Calculated properties

cubic potassium sodium antimonide KNa2Sb [#225], pressurized to 6 GPa by PBE0@PBE → calculated energy band gap 2.78 eV [experiment: KNa2Sb (cubic, AlCu2Mn type, Fm-3m): band gap 1.0 eV (p-type)]
fluorite-type barium chloride, pressurized to 6 GPa by PET-MAD-S 1.6 (machine-learned potential) → average volume per atom 28.8 A^3/atom [experiment: BaCl2 (Fm-3m) at ambient pressure: volume 32.95 Å³/atom (diffraction)]
AlB2-type niobium diboride [#191] by PBE → average volume per atom 9.2 A^3/atom
antifluorite lithium selenide [#225] by PBE → orientationally averaged effective hole mass (harmonic average) 0.573 mₑ
wurtzite InN [P63mc], -0.8% biaxial strain in the (0001) plane by PBEsol → average volume per atom 15.4 A^3/atom [experiment: unstrained InN (P63mc): volume 15.39 Å³/atom (diffraction)]
LiGaSi [F-43m] by PBEsol → polycrystalline longitudinal elastic wave velocity v_l 6.135 km s⁻¹, speed of sound (shear waves, polycrystal) 3.826 km s⁻¹, Debye temperature derived from elastic moduli 492.0 K
rock-salt ZrN [Fm-3m] by PET-MAD-S 1.6 (machine-learned potential) → average volume per atom 12.2 A^3/atom [experiment: volume 11.99 Å³/atom (diffraction)]
cubic Ag-Cu-Al compound AgCuAl2 [#225] by PBEsol → calculated energy band gap 0.00 eV
tetragonal Hf2CN [#123] by PET-OMAD-S (machine-learned potential) → elastic stiffness constant C44 138.9 GPa, Poisson's ratio from the Hill-averaged bulk and shear moduli 0.218, polycrystalline longitudinal elastic wave velocity v_l 5.929 km s⁻¹, speed of sound (shear waves, polycrystal) 3.559 km s⁻¹, Debye temperature derived from elastic moduli 515.0 K
rocksalt strontium sulphide by PBEsol → Poisson's ratio from the Hill-averaged bulk and shear moduli 0.233, polycrystalline longitudinal elastic wave velocity v_l 5.160 km s⁻¹, speed of sound (shear waves, polycrystal) 3.044 km s⁻¹, Debye temperature derived from elastic moduli 336.6 K
trigonal indium aluminum arsenide InAl2As3 [#156] by PBEsol → orientationally averaged effective hole mass (harmonic average) 0.157 mₑ
K2CaMgF6 [Fm-3m] by PBEsol (remark: doubtful: the cell and its end members may not have kept one structure) → mixing energy relative to KMgF3 and KCaF3 in the Pm-3m structure -4.822 meV atom⁻¹